Compound; Symmetry; System; experimental value; Theory; Remark; Mean atomic volume [Å^3/atom]
rhombohedral LaScAsTe; No. 160; -; -; vdW-DF-C09; -; 26
ZnGa2SiAs2P2; Fmm2; -; -; DFT-PBEsol; -; 21
hexagonal ZnTe; No. 186; -; ZnTe (F-43m): volume 28.08 Å³/atom (diffraction); CHGNet 0.3.0+D3(BJ) (machine-learned potential); -; 28
tetragonal Nb2Co; No. 140; -; -; SevenNet-0 (machine-learned potential); -; 16
Hg4Zn2S3Se3; P3m1; -; -; r2SCAN+SOC; -; 25
TiTe2; Cm; -; TiTe2 (P-3m1): volume 26.76 Å³/atom (diffraction); rVV10; -; 28
monoclinic Mo3W3Pt2; No. 5; -; -; BEEF-vdW; -; 16
orthorhombic Al2In2PAsSb2; No. 42; under uniaxial strain of +1% in the [100] direction; -; DFT-HSE06; -; 28
triclinic In2SnS5; No. 1; -; -; PET-OMAD-S (machine-learned potential); -; 29
orthorhombic Ti3Mn; No. 71; P = 1.5 GPa; -; BEEF-vdW; -; 15
CrB-type NbB; No. 63; -; volume 11.39 Å³/atom (diffraction); PET-OMat-S (machine-learned potential); -; 12
monoclinic K2Ag2ThS4; No. 12; -; -; DFT-HSE06; -; 25
rhombohedral Ta2MoN3; No. 155; under uniaxial strain of +2% in the [0001] direction; -; DFT-PBEsol; -; 11
rhombohedral HgZnSe2; No. 160; -; -; r2SCAN0; -; 26
orthorhombic Cd2PbS2Te; No. 44; -; -; mBEEF; -; 31
triclinic PdPtTe10; No. 2; -; -; DFT-HSE06; doubtful: the cells may differ in a second way, such as a distortion that only some of them made, so their differences needn't come from the stated change; 29